{"formula": "Ca₄SnTe₅", "sg": "No. 139", "xc": "LDA (VWN)", "calculated minimum direct energy gap [eV]": 0.732}
{"formula": "ordered Ga₀.₂₅Al₀.₇₅Sb₀.₇₅As₀.₂₅", "sg": "No. 6", "xc": "PBEsol", "speed of sound (shear waves, polycrystal) [km/s]": 2.636, "θD from elastic constants [K]": 289.2}
{"formula": "ordered Mg₀.₅Cd₀.₅O", "sg": "No. 166", "xc": "PBEsol", "total (electronic + ionic) dielectric constant": 15.9}
{"formula": "CdSn₃", "sg": "No. 139", "xc": "WC", "remark": "doubtful", "mean density of states in a window of roughly ±0.2 eV centred on EF [states/eV per atom]": 0.536, "average vF [10⁵ m/s]": 10.27}
{"formula": "Rh₂NiCu₄", "sg": "No. 139", "case": "lattice parameters set to Rh₂NiZn₄ values", "xc": "PBEsol+DMFT", "largest long-lived d-shell local moment in the paramagnetic state [μB]": 0.562, "largest unscreened (instantaneous) d-shell local moment [μB]": 1.168, "effective mass enhancement": 1.696}
{"formula": "W2IrRu", "sg": "I4/mmm", "xc": "PBEsol", "mean density of states in a window of roughly ±0.2 eV centred on EF [states/eV per atom]": 0.759, "average vF [10⁵ m/s]": 6.085, "G_VRH [GPa]": 170.5, "Hill Young's modulus EH [GPa]": 439.5, "stiffness matrix element C11 [GPa]": 477.3, "stiffness matrix element C12 [GPa]": 292.9}
{"formula": "ZrN", "sg": "No. 189", "xc": "SevenNet-0 (machine-learned potential)", "cell volume per atom [Å³ per atom]": 13.5, "expt.": "ZrN (Fm-3m): volume 11.99 Å³/atom (diffraction)"}
{"formula": "ordered GeS₁.₅Te₀.₅", "sg": "No. 156", "xc": "BEEF-vdW", "formation enthalpy [eV/atom]": -0.13}
{"formula": "ordered LuSi₀.₇₅Ge₀.₂₅S", "sg": "No. 121", "xc": "PBEsol", "mean density of states in a window of roughly ±0.4 eV centred on EF [states/eV per atom]": 0.293, "G_VRH [GPa]": 63.33, "Hill Young's modulus EH [GPa]": 156.2, "highest Γ-point phonon frequency of the simulation cell [cm^-1]": 327.4, "enthalpy of mixing ΔH_mix from the P4/nmm end members LuGeS and LuSiS [meV per atom]": 2.466, "Hill-averaged Poisson ratio": 0.233}
{"formula": "ordered Ga₀.₅Al₀.₅Se₀.₅S₀.₅", "sg": "No. 156", "case": "biaxial ε∥ = -3%, (0001) plane", "xc": "DD-r2SCANH", "calculated minimum direct energy gap [eV]": 3.600}
{"formula": "CdSbO₂Cl", "sg": "No. 11", "xc": "r2SCAN", "calculated minimum direct energy gap [eV]": 2.988}
{"formula": "CdScSbTe", "sg": "No. 160", "xc": "HSE06", "formation enthalpy [eV/atom]": -0.64}
{"formula": "MnAg2AuS4", "sg": "I-42m", "case": "+0.5% biaxial strain in the (001) plane", "xc": "MACE-MPA-0 (machine-learned potential)", "remark": "doubtful: it relaxed to a cell whose proportions differ from the given one's by over 8%", "cell volume per atom [Å³ per atom]": 22.3}
{"formula": "NbAl₇", "sg": "No. 225", "xc": "HSE06", "mean density of states in a window of roughly ±0.2 eV centred on EF [states/eV per atom]": 0.493}
{"formula": "InTlAl₃Sb₅", "sg": "No. 44", "xc": "PET-OMat-S (machine-learned potential)", "formation enthalpy [eV/atom]": -0.07}
{"formula": "BeNaAgSiSe₄", "sg": "No. 82", "case": "-0.8% uniaxial deformation along [110]", "xc": "PBEsol", "lowest zone-center optical phonon frequency (negative if imaginary) [cm^-1]": 36.04, "relative permittivity εr (electronic contribution, averaged over directions)": 6.931, "isotropically averaged refractive index n(λ → ∞)": 2.633}
{"formula": "Sc3C2", "sg": "R-3c", "xc": "PBEsol", "lowest zone-center optical phonon frequency (negative if imaginary) [cm^-1]": 45.28}
{"formula": "MgTa2O6", "sg": "P42/mnm", "case": "+1.6% uniaxial strain along [110], other dimensions held", "xc": "HSE06", "calculated minimum direct energy gap [eV]": 4.422, "strain-induced change in total energy [meV per atom]": 3.591, "applied uniaxial stress (σ > 0 for tension) [GPa]": 6.193, "expt.": "unstrained MgTa2O6 (P42/mnm): band gap 4.28 eV (absorption edge in optical transmission)"}
{"formula": "LiRuAs₂O₆", "sg": "No. 146", "xc": "SevenNet-l3i5 (machine-learned potential)", "remark": "not the ground state; doubtful", "formation enthalpy [eV/atom]": -1.14}
{"formula": "PbCdSn₂Se₄", "sg": "No. 10", "case": "+1.5% strain along the [100] axis, no transverse cell relaxation", "xc": "PET-MAD-S 1.6 (machine-learned potential)", "strain-induced change in total energy [meV per atom]": 1.463, "applied uniaxial stress (σ > 0 for tension) [GPa]": 1.147}
{"formula": "BeInAlTe₂Se₂", "sg": "No. 5", "xc": "MACE-MPA-0 (machine-learned potential)", "formation enthalpy [eV/atom]": -0.56}
{"formula": "LiAl₂TaO₆", "sg": "No. 58", "xc": "PBEsol", "speed of sound (shear waves, polycrystal) [km/s]": 4.318, "θD from elastic constants [K]": 667.3}
{"formula": "Sr₄As₂HBr", "sg": "No. 166", "xc": "r2SCAN", "cell volume per atom [Å³ per atom]": 30.3}
{"formula": "CaHfIr", "sg": "No. 129", "xc": "rev-vdW-DF2", "remark": "doubtful: it includes the strain energy of another functional's geometry", "formation enthalpy [eV/atom]": -0.60}